{"compound": "RbIrS2", "space_group": "R3m", "method": "HSE06", "theoretical least direct gap [eV]": 2.45}
{"compound": "WSBr4", "space_group": "I4", "method": "optB86b-vdW, at 0 K, by one route", "spontaneous polarisation [μC/cm²]": 50.7}
{"compound": "Ca2HgAsP", "space_group": "Cmc21", "method": "HSE06", "energy of formation [eV per atom]": -0.9}
{"compound": "Na2LiSbS4", "space_group": "I-42m", "method": "r2SCAN", "net moment [μB per atom]": 0.0}
{"compound": "ScGeSb", "space_group": "P4/nmm", "method": "r2SCAN", "energy of formation [eV per atom]": -0.5}
{"compound": "double perovskite K2NaAlH6", "method": "r²SCAN+rVV10", "density [g/cm³]": 1.74, "energy above competing phases [meV/atom]": -38, "cohesive energy [eV/atom]": 2.43}
{"compound": "Ra3BaN4H4", "space_group": "I4mm", "method": "r2SCAN", "volume [Å³ per atom]": 19}
{"compound": "Y2CuSi3", "space_group": "Imm2", "method": "r2SCAN", "density [g/cm³]": 4.82, "energy above competing phases [meV/atom]": 25, "cohesive energy [eV/atom]": 5.13, "states at Fermi level [per eV per atom]": 0.33}
{"compound": "Sc2TiPt3", "space_group": "P-3m1", "method": "PBEsol", "energy of formation [eV per atom]": -1.1}
{"compound": "Al9Si", "space_group": "P4/m", "method": "r2SCAN", "energy of formation [eV per atom]": 0.1}
{"compound": "BaLaAgCl6", "space_group": "P3", "method": "r²SCAN+rVV10", "static permittivity": 11}
{"compound": "Ag3GeTe4", "space_group": "I-42m", "method": "r2SCAN", "energy of formation [eV per atom]": -0.1}
{"compound": "CuSiB6", "space_group": "Cmce", "method": "r2SCAN", "net moment [μB per atom]": 0.0}
{"compound": "Nb3Mo3SnSi", "space_group": "R3", "method": "r²SCAN+rVV10, from the optical spectrum", "plasma energy of the free electrons [eV]": 3.03}
{"compound": "SrCaNi2P2", "space_group": "Aea2", "method": "r2SCAN", "density [g/cm³]": 4.34, "energy above competing phases [meV/atom]": 31, "cohesive energy [eV/atom]": 4.31, "states at Fermi level [per eV per atom]": 0.14}
{"compound": "NaSbO2", "space_group": "C2/c", "method": "r²SCAN with independent particles and HSE06's gap, where absorption reaches 1 per μm", "remark": "by direct transitions alone, 0.41 eV above the indirect gap", "photon energy at which absorption reaches 1 per μm [eV]": 2.73}
{"compound": "Ra2MgF6", "space_group": "I4/mmm", "method": "r2SCAN", "net moment [μB per atom]": 0.0}
{"compound": "LaPaO4", "space_group": "R-3m", "method": "r2SCAN", "net moment [μB per atom]": 0.0}
{"compound": "V2O5", "space_group": "C2/m", "method": "r²SCAN+rVV10", "density-of-states mass of the electrons [mₑ]": 6.38, "electron mass in the lightest direction [mₑ]": 2.27, "electron mass in the heaviest direction [mₑ]": 42.98, "electrons' distance to the next band at their edge [eV]": 0.05, "density-of-states mass of the holes [mₑ]": 6.89, "hole mass in the lightest direction [mₑ]": 3.09}
{"compound": "Ni4MnO5", "space_group": "R-3m", "method": "r²SCAN+U", "largest atomic moment [μB]": 4.18, "magnetisation [T]": 0.00, "lead of parallel spins over the best other order [meV per magnetic atom]": -105}
{"compound": "Sn2IF3", "space_group": "Cmcm", "method": "r²SCAN+rVV10", "volume [Å³ per atom]": 22, "experiment": "volume 22.97 Å³/atom (diffraction)"}
{"compound": "BaSrO2", "space_group": "Pmmn", "method": "r2SCAN", "hole mass in the lightest direction [mₑ]": 0.35, "density-of-states mass of the holes [mₑ]": 4.77, "holes' distance to the next band at their edge [eV]": 0.34, "holes' least distance to the next band, among the states near their edge [eV]": 0.11, "distance from the holes' edge to the other spin's [eV]": 0.00}
{"compound": "Sc2Zr3O9", "space_group": "P-1", "method": "r2SCAN", "remark": "without LO-TO splitting", "top optical phonon [cm⁻¹]": 760}
{"compound": "CsBrF", "space_group": "I4/mmm", "method": "an independent-particle absorption spectrum (r²SCAN+rVV10, shifted to HSE06's gap)", "birefringence at 589 nm": 0.661, "theoretical height of the onset of absorption above the band gap [eV]": 0.36}
{"compound": "CrB-type ThPt", "method": "PBEsol", "energy of formation [eV per atom]": -1.1}
{"compound": "TaRu3C", "space_group": "Pm-3m", "system": "wavelength: 633, thickness: 10", "method": "PBEsol, for the best-conducting or the mean polarisation", "remark": "above a zero of ε1 at 0.76 eV that is too damped to count", "energy of the lowest plasmon for the best-conducting or the mean polarisation [eV]": 11.88}
{"compound": "BiRhS", "space_group": "Pca21", "method": "r2SCAN", "volume [Å³ per atom]": 20}
{"compound": "Pt2BeGa2Si", "space_group": "P-4m2", "method": "r2SCAN", "net moment [μB per atom]": 0.0}
{"compound": "NaSb", "space_group": "P4/mmm", "method": "r2SCAN", "energy of formation [eV per atom]": -0.4, "experiment": "NaSb (P21/c): formation enthalpy -66.11 kJ/mol (selected value of Hultgren et al.)"}
{"compound": "Ag5Cu3S4", "space_group": "R-3m", "method": "HSE06", "theoretical least direct gap [eV]": 1.30}
{"compound": "pyrophanite (MnTiO3)", "space_group": "R-3", "method": "r²SCAN+U", "density [g/cm³]": 4.59, "energy above competing phases [meV/atom]": -32, "experiment": "density 4.54 g/cm³ (pyrophanite, specific gravity of mineral)"}
{"compound": "wurtzite MgSe", "space_group": "P63mc", "method": "HSE06", "theoretical band gap [eV]": 3.6, "experiment": "MgSe (zinc blende, F-43m): band gap 4.05 eV (300 K)"}